First-principles data

Crystal; Space group; Case; observed; Method; Remark; Calculated E_gap [eV]
fluorite calcium fluoride; -; ε_biax = +1% in the (001) plane; unstrained CaF2 (Fm-3m): band gap = 12.5 eV; HSE06@PBE; -; 9.07
orthorhombic CuMg₂; Fddd, no. 70; uniaxially strained by +2% along [010], zero transverse strain; unstrained CuMg2 (Fddd): band gap = 0 eV (metallic, no gap); DFT (PBEsol); -; 0.00
monoclinic Ru₅W₂Ta₃; P2/m, no. 10; ε_biax = -2% in the (001) plane; -; DFT (PBE); -; 0.00
Rb2TeCl6; Fm-3m; at 1 GPa; Rb2TeCl6 (Fm-3m) at ambient pressure: optical gap = 2.38 eV (300 K, diffuse reflectance); DFT (PBEsol); -; 2.31
LaFeNi4; P-6m2; +1.5% biaxial strain in the (0001) plane; -; DFT (PBEsol); -; 0.00
monoclinic ordered SnS₀.₅Te₀.₅; Cm, no. 8; -; -; PW91; doubtful: the gap is so narrow that the bands may be crossed or inverted; 0.11
tetragonal NiFeN; P4/mmm, no. 123; ε_biax = +1.5% in the (001) plane; -; r2SCAN meta-GGA; -; 0.00
TiSSe; -; sheet, -1.2% uniaxial strain in its plane, at right angles to a shortest lattice vector; -; DFT (PBEsol); -; 0.00
WZ gallium arsenide; -; -; GaAs (phase not stated): band gap = 1.42 eV (298 K, direct, intrinsic); HSE06@PBE; -; 1.29
GeSi3O8; C2; -1.6% biaxial strain in the (100) plane; -; MS2; -; 5.22
In₆Se₅S; -; two-dimensional structure, isotropic in-plane strain of +1.2%; -; HSE06@PBE; -; 2.22
tetragonal GaCsF₄; I4̄m2, no. 119; -; -; HSE06@PBE; -; 7.86
MoGeSi; I4mm; +1.5% biaxial strain in the (001) plane, other dimensions held; -; DFT (PBEsol); -; 0.00
orthorhombic BaSi₆N₈; Imm2, no. 44; shear strain of +5.4% between the [001] and [010] directions; -; HSE06@PBE; -; 4.57
tetragonal Ti₂CS₂; I4/mmm, no. 139; -; -; DFT-LDA; -; 0.00
tetragonal AlScLa₂O₆; P4/mmm, no. 123; at 5 GPa; -; DFT (PBE); -; 2.94
monoclinic GaLiCs₂H₄F₂; C2/m, no. 12; +1% uniaxial deformation along [001]; -; GLLB-SC; -; 5.22
trigonal SrAs₂O₆; P3̄1m, no. 162; -; -; WC; -; 3.46
cubic zirconium disulfide (ZrS₂); Pa3̄, no. 205; -; ZrS2 (P-3m1): band gap = 1.82 eV; PBE+D3(BJ); -; 0.21
cubic SrTiO3; Pm-3m; -; band gap = 3.2 eV (298 K); GW (G₀W₀@PBE); -; 3.19
orthorhombic GaInSTe; Pmn2₁, no. 31; -1.5% uniaxial deformation along [100]; -; HSE06@PBE; doubtful; 1.16
orthorhombic TiGeO₄; Cmmm, no. 65; -; -; GW (G₀W₀@PBE); -; 2.78
trigonal AlGaIn₂N₄; P3m1, no. 156; ε_biax = +1% in the (0001) plane; -; HSE06@PBE; -; 1.53
AlSb; F-43m; +0.5% uniaxial strain along [111]; unstrained AlSb (zincblende, F-43m): band gap = 1.62 eV; PBE+D3(BJ); doubtful: the k-points may have missed a band edge, or a crossing of bands; 1.26